{"formula": "InGaSb₂", "sg": "P3m1", "xc": "PBE", "D_calc [g cm⁻³]": 5.343, "mean nearest-neighbor separation [angstrom]": 2.745, "length of lattice vector a [angstrom]": 4.531, "cell parameter along the c axis [angstrom]": 7.482, "average nearest-neighbor distance at the 4-coordinate Sb site [angstrom]": 2.786}
{"formula": "Li₃SbTe₄", "sg": "Pm3̄m", "xc": "PBEsol", "D_calc [g cm⁻³]": 5.324, "mean nearest-neighbor separation [angstrom]": 2.942, "length of lattice vector a [angstrom]": 5.883, "average nearest-neighbor distance at the 6-coordinate Li site [angstrom]": 2.942}
{"formula": "A15 Cr₃Ir", "xc": "PBE", "remark": "doubtful", "D_calc [g cm⁻³]": 11.54, "mean nearest-neighbor separation [angstrom]": 2.391, "length of lattice vector a [angstrom]": 4.644, "average nearest-neighbor distance at the 14-coordinate Cr site [angstrom]": 2.699, "observed": "a = 4.678 Å (A15)"}
{"formula": "MnSi (manganese monosilicide)", "sg": "F4̄3m", "xc": "PBEsol", "D_calc [g cm⁻³]": 3.665, "mean nearest-neighbor separation [angstrom]": 2.303, "length of lattice vector a [angstrom]": 5.319, "closest interatomic contact involving manganese [angstrom]": 2.303, "observed": "MnSi (P213): density 5.9 g/cm³ (288 K)"}
{"formula": "rock-salt germanium monosulfide", "xc": "PBEsol", "D_calc [g cm⁻³]": 4.579, "mean nearest-neighbor separation [angstrom]": 2.668, "length of lattice vector a [angstrom]": 5.335, "average nearest-neighbor distance at the 6-coordinate S site [angstrom]": 2.668, "observed": "GeS (amorphous): density 3.31 g/cm³"}
{"formula": "chalcopyrite copper indium diselenide", "xc": "PBE", "D_calc [g cm⁻³]": 5.481, "mean nearest-neighbor separation [angstrom]": 2.500, "length of lattice vector a [angstrom]": 5.872, "cell parameter along the c axis [angstrom]": 11.82, "average nearest-neighbor distance at the 4-coordinate Se site [angstrom]": 2.553, "observed": "density 5.77 g/cm³ (chalcopyrite), a = 5.8, c = 11.5 Å (chalcopyrite)"}
{"formula": "Ag₃In₃Sn₂", "sg": "Pmm2", "xc": "PBEsol", "D_calc [g cm⁻³]": 8.373, "mean nearest-neighbor separation [angstrom]": 2.891, "length of lattice vector a [angstrom]": 4.482, "lattice constant b [angstrom]": 6.186, "cell parameter along the c axis [angstrom]": 6.476, "average In-site bond length (first coordination sphere) [angstrom]": 3.102}
{"formula": "CuPS₂", "sg": "Pnma", "xc": "PBE+D3(BJ)", "D_calc [g cm⁻³]": 3.754, "mean nearest-neighbor separation [angstrom]": 2.177, "length of lattice vector a [angstrom]": 5.765, "lattice constant b [angstrom]": 3.459, "average nearest-neighbor distance at the 3-coordinate P site [angstrom]": 2.242}
{"formula": "Mg₂SiO₄ (magnesium orthosilicate)", "sg": "Fd3̄m", "case": "under uniaxial strain of -1.6% in the [110] direction", "xc": "PBEsol", "D_calc [g cm⁻³]": 3.578, "mean nearest-neighbor separation [angstrom]": 1.779, "shortest Mg–neighbor distance in the first coordination shell [angstrom]": 2.046, "maximum distance from Mg to its first-shell neighbors [angstrom]": 2.075, "mean transverse strain ε_trans [%]": 0.370, "observed": "unstrained Mg2SiO4 (spinel, Fd-3m): density 3.56 g/cm³ (298 K)"}
{"formula": "Mg₂AgCd", "sg": "Fm3̄m", "xc": "PBEsol", "D_calc [g cm⁻³]": 5.925, "mean nearest-neighbor separation [angstrom]": 2.903, "length of lattice vector a [angstrom]": 6.705, "average nearest-neighbor distance at the 8-coordinate Ag site [angstrom]": 2.903}
{"formula": "PbGe7", "sg": "P3m1", "xc": "PBE", "D_calc [g cm⁻³]": 5.690, "mean nearest-neighbor separation [angstrom]": 2.535, "length of lattice vector a [angstrom]": 4.169, "cell parameter along the c axis [angstrom]": 13.88, "average nearest-neighbor distance at the 4-coordinate Pb site [angstrom]": 2.701}
{"formula": "In4Se3S", "sg": "P-3m1", "case": "P-3m1 order with 17% unlike pairs", "xc": "r2SCAN+D3(BJ)", "D_calc [g cm⁻³]": 5.239, "mean nearest-neighbor separation [angstrom]": 2.614, "length of lattice vector a [angstrom]": 3.984, "cell parameter along the c axis [angstrom]": 33.58}
{"formula": "ZrMoN₂", "sg": "Pnnm", "xc": "PBEsol", "D_calc [g cm⁻³]": 8.197, "mean nearest-neighbor separation [angstrom]": 2.219}
{"formula": "Sb", "sg": "Pm-3m", "case": "started as Pm-3m", "xc": "PBE+D3(BJ)", "D_calc [g cm⁻³]": 7.105, "mean nearest-neighbor separation [angstrom]": 3.053, "length of lattice vector a [angstrom]": 3.053, "closest interatomic contact involving antimony [angstrom]": 3.053, "observed": "a = 3.16 Å (diffraction); Sb (hexagonal, R-3m): density 6.69 g/cm³ (293 K)"}
{"formula": "Sn₂GeC", "sg": "P3m1", "xc": "PBE", "D_calc [g cm⁻³]": 5.892, "mean nearest-neighbor separation [angstrom]": 2.348, "length of lattice vector a [angstrom]": 3.947, "cell parameter along the c axis [angstrom]": 6.728, "average nearest-neighbor distance at the 4-coordinate C site [angstrom]": 2.327}
{"formula": "Pd5CoGe3", "sg": "Amm2", "xc": "r²SCAN", "D_calc [g cm⁻³]": 10.27, "mean nearest-neighbor separation [angstrom]": 2.438, "length of lattice vector a [angstrom]": 3.620, "lattice constant b [angstrom]": 11.33, "cell parameter along the c axis [angstrom]": 6.378, "average nearest-neighbor distance at the 4-coordinate Co site [angstrom]": 2.340}